Calculated properties

orthorhombic TiSc3As4 (No. 65) was studied in r²SCAN, where its magnetization M equals 0.00 μ_B/atom.

Within r²SCAN+rVV10, Cs2BeI4 (C2/m) is found to have a magnetization M of 0.00 μ_B/atom.

Within r²SCAN, the (10-11) facet of hexagonal Hf4SiN3 (No. 194) is found to have an E_surf of 1.99 J/m^2.

Within r²SCAN, the (211) surface of Li2Ag8Pb5Mg5S20 (I-4) (remark: may be polar) is found to have an E_surf of 0.44 J/m^2.

tetragonal TiCo2Mg4O8 (No. 139) was studied in r²SCAN, where its magnetization M equals 0.00 μ_B/atom.

Within r²SCAN+D4, trigonal antimony sulfoiodide (No. 164) is found to have a volume per atom of 31.2 A^3/atom. Experimentally, SbSI (Pnma) has a volume of 29.49 Å³/atom (diffraction).

Within r²SCAN, Ac2MgTiO6 (R-3) is found to have a density of 8.14 g/cc, an energy relative to the most stable decomposition products of -58 meV/atom and a cohesive energy (E_coh) of 6.61 eV/atom.

The (010) surface of CrMnSi2 (P21) was studied in r²SCAN+rVV10, where its E_surf equals 2.25 J/m^2.

triclinic Al2Ga2ZnMgTe2Se6 (No. 1) was studied in r²SCAN+rVV10, where its volume per atom equals 26.1 A^3/atom.

rhombohedral KSrYB2O6 (No. 160) was studied in an estimate of Ce³⁺'s light (r²SCAN+U ΔSCF and a learned potential's force constants, scaled to measurement), where its predicted energy of the 5d–4f luminescence of Ce³⁺ equals 3.08 eV.

Within r²SCAN+U, triclinic W6Cu6BiBa11O36 (No. 1) is found to have a volume per atom of 13.6 A^3/atom.

tetragonal Bi2OS2 (No. 129) was studied in HSE06, where its calculated energy gap equals 1.31 eV. In the lab, it shows a band gap of 0.99 eV (tetragonal layered, CeOBiS2 type, powder, diffuse reflectance).

The (115) surface of Sc2Ti5Al13 (P4/mmm) was studied in r²SCAN, where its WF equals 4.26 eV.

Within r²SCAN, a neutral copper-site vacancy (V_Cu) in triclinic Cu2Te2Se (No. 2) is found to have a change in net magnetic moment per vacancy of 0.00 μ_B.

Within r²SCAN+rVV10, monoclinic AlCa2SbO6 (No. 14) is found to have a heat of formation of -2.87 eV/atom.

cubic Ga12IrSc4 (No. 229) was studied in r²SCAN, where its volume per atom equals 16.9 A^3/atom.

paramontroseite vanadium dioxide was studied in r²SCAN, where its largest site-resolved magnetic moment equals 0.79 μ_B, its μ0M equals 0.36 T and its magnetic energy difference ΔE = E_other − EFM (lowest-energy other order) equals 9.3 meV per magnetic atom.

Within HSE06, VCu7P4 (P-43m) is found to have a calculated energy gap of 0.00 eV.

orthorhombic SnCu2Tl2Se4 (No. 72) was studied in r²SCAN+rVV10, where its heat of formation equals -0.36 eV/atom.

cubic NbNiBa2O6 (No. 225) was studied in r²SCAN+U, where its density equals 6.63 g/cc, its energy relative to the most stable decomposition products equals 66 meV/atom and its electronic density of states at the Fermi level N(EF) equals 0.15 per eV per atom.

orthorhombic ScBa2LiSi2 (No. 72) was studied in r²SCAN+rVV10, where its volume per atom equals 28.4 A^3/atom.

The (011) surface of Sm2ReBC (Pnma) was studied in r²SCAN, where its E_surf equals 1.37 J/m^2.

The (001) facet of tetragonal ReNbO6 (No. 113) was studied in r²SCAN+rVV10, where its E_surf equals 0.18 J/m^2.

Within r²SCAN, the (130) facet of orthorhombic Sc3CO2 (No. 71) is found to have a WF of 1.86 eV.

rhombohedral In6CdHgGe6Sb2O28 (No. 166) was studied in r²SCAN, where its density equals 7.30 g/cc, its energy relative to the most stable decomposition products equals 26 meV/atom and its cohesive energy (E_coh) equals 4.51 eV/atom.

Within r²SCAN, the (160) facet of orthorhombic Pt8Sr2As (No. 38) is found to have an E_surf of 1.36 J/m^2.

tetragonal WTl4O5 (No. 79) was studied in r²SCAN+U, where its heat of formation equals -1.42 eV/atom.

Within HSE06, monoclinic AlZnBaF7 (No. 15) is found to have a calculated energy gap of 7.99 eV.

hexagonal tungsten dinitride (No. 181) (gap: own, wavelength: 1000, thickness: 500) was studied in r²SCAN with independent particles and r²SCANh's gap, at long wavelengths, where its n(0) (IPA) equals 2.84 and its static birefringence Δn (IPA) equals 0.127.

Within r²SCAN, Zr3Ga2N2 (P-6m2) is found to have a density of 6.65 g/cc, a cohesive energy (E_coh) of 5.82 eV/atom and an electronic density of states at the Fermi level N(EF) of 0.543 per eV per atom.

Within r²SCAN, Mg2TaN3 (C2/c) is found to have a bulk modulus B of 207 GPa.

LiCuO2 (R-3m) was studied in r²SCAN, where its volume per atom equals 8.6 A^3/atom.